First-principles data

Task: estimate the DFT-LDA result for Ga4Te2SeS (R3m).
Answer: calculated smallest direct gap 0.352 eV

Task: estimate the r2SCAN meta-GGA result for lead sesquioxide (P21/c) (+3% uniaxial strain along [100]).
Answer: calculated smallest direct gap 1.530 eV

Q: What does PBE0@PBE give for KLiS (P4/nmm) (on the lattice of RbLiS)?
A: The calculated smallest direct gap is 4.543 eV.

Q: What does ωB97X give for Sc2CdO4 (R3m)?
A: The calculated smallest direct gap is 8.770 eV.

Task: estimate the HLE17 result for SrPtO3 (Imma) (-1% biaxial strain in the (100) plane).
Answer: calculated smallest direct gap 0.367 eV

Task: estimate the N12-SX result for TeSeO6 (R-3) (+2.4% uniaxial strain along [0001]).
Answer: calculated smallest direct gap 2.486 eV

Task: estimate the HSEsol+SOC result for Ba2Ga2O5 (Imma).
Answer: calculated smallest direct gap 2.783 eV

Q: What does r2SCAN meta-GGA give for Cu3Sc3SiSe8 (P-4) (-1.2% biaxial strain in the (001) plane)?
A: The calculated smallest direct gap is 1.589 eV.

Q: What does r²SCAN0 give for MgZnSSe (P-4m2)?
A: The calculated smallest direct gap is 4.246 eV.

Q: What does BLYP give for KTl2AlF6 (Fm-3m)?
A: The calculated smallest direct gap is 4.668 eV.

Task: estimate the SOGGA11-X result for GaAlS3 (Cc) (+1.5% uniaxial strain along [001], other dimensions held).
Answer: calculated smallest direct gap 5.209 eV

Task: estimate the r2SCAN meta-GGA result for RuIn3 (P42/mnm) (-1% biaxial strain in the (110) plane).
Answer: calculated smallest direct gap 0.671 eV

Task: estimate the HSE06 hybrid DFT result for Na3AsSe4 (I-43m) (on the lattice of Na3PSe4).
Answer: calculated smallest direct gap 1.582 eV

Task: estimate the DFT (PBEsol) result for NaLiSe (P42/mmc).
Answer: calculated smallest direct gap 2.451 eV

Q: What does QSGW give for ordered In0.25Al0.75N (P3m1) (at 4 GPa)?
A: The calculated smallest direct gap is 3.510 eV.

Q: What does r2SCAN meta-GGA give for wurtzite GaAs (P63mc) (-1% biaxial strain in the (11-20) plane)?
A: The calculated smallest direct gap is 0.984 eV.
In experiments on unstrained GaAs (zincblende, F-43m), the band gap is 1.42 eV (300 K, spectroscopic ellipsometry).

Q: What does B1WC give for In3P2As (Imm2)?
A: The calculated smallest direct gap is 1.014 eV.

Q: What does HSE12 give for arsenic trisulfide (C2/m) (on the lattice of As2Se3)?
A: The calculated smallest direct gap is 1.599 eV.
In experiments on unstrained As2S3 (phase not stated), the smallest direct gap is 2.9 eV (single crystal, optical absorption and reflectivity).

Q: What does HSE06 hybrid DFT give for Cs2MgH4 (I4/mmm) (-1.2% biaxial strain in the (100) plane)?
A: The calculated smallest direct gap is 4.245 eV.

Task: estimate the HSE06 hybrid DFT result for ordered Ga0.6Al0.4As0.8Sb0.2 (R3m).
Answer: calculated smallest direct gap 0.672 eV

Task: estimate the HSE06 hybrid DFT result for RbMgSbI6 (P312) (at 4 GPa).
Answer: calculated smallest direct gap 2.844 eV

Q: What does DFT-LDA give for clinosafflorite (cobalt diarsenide) (remark: doubtful: the gap is so narrow that the bands may be crossed or inverted)?
A: The calculated smallest direct gap is 0.269 eV.
When it is measured, the band gap is 0.35 eV (thermal gap, approximate).

Task: estimate the DFT (PBEsol) result for Y3Si2N3O4 (I-4m2) (on the lattice of La3Si2N3O4).
Answer: calculated smallest direct gap 2.135 eV

Task: estimate the HSE06 hybrid DFT result for ordered Zn0.5Cd0.5SiP1.5As0.5 (P1).
Answer: calculated smallest direct gap 2.026 eV